Simulation summary

According to rMS-RPBEl, SrSn2Se3 (Immm) has a V/N of 29.3 A^3/atom.
According to PET-OMAD-S (machine-learned potential), ordered AlP₀.₄As₀.₆ (Cm) has a V/N of 21.9 A^3/atom.
At the r2SCAN level, zirconium silicate (F4̄3m) shows a V/N of 23.4 A^3/atom. Experiment gives ZrSiO4 (I41/amd) a volume of 10.99 Å³/atom (diffraction).
At the r²SCAN+SOC level, AlGa₂BAs₄ (P3m1) shows a V/N of 20.5 A^3/atom.
At the rVV10 level, TiSTe (P6̄m2) (at 6 GPa) shows a V/N of 20.9 A^3/atom.
At the HSE06 level, GaNa₄Br₅ (I4/m) shows a V/N of 28.0 A^3/atom.
According to HSE06, RuV₃ (Cmcm) has a V/N of 12.9 A^3/atom.
According to LDA, KNaMg2As2 (P4mm) has a V/N of 23.7 A^3/atom.
At the PET-OMAD-S (machine-learned potential) level, ordered In₀.₆Al₀.₄As (I4̄m2) shows a V/N of 26.0 A^3/atom.
At the AM05 level, AgCaSrP (F4̄3m) shows a V/N of 24.2 A^3/atom.
At the r2SCAN level, NaS (P-6m2) shows a V/N of 22.4 A^3/atom. As measured, NaS (R-3m) has a volume of 26.23 Å³/atom (diffraction).
According to WC, Zn₂RhY₃ (P4/mmm) has a V/N of 21.0 A^3/atom.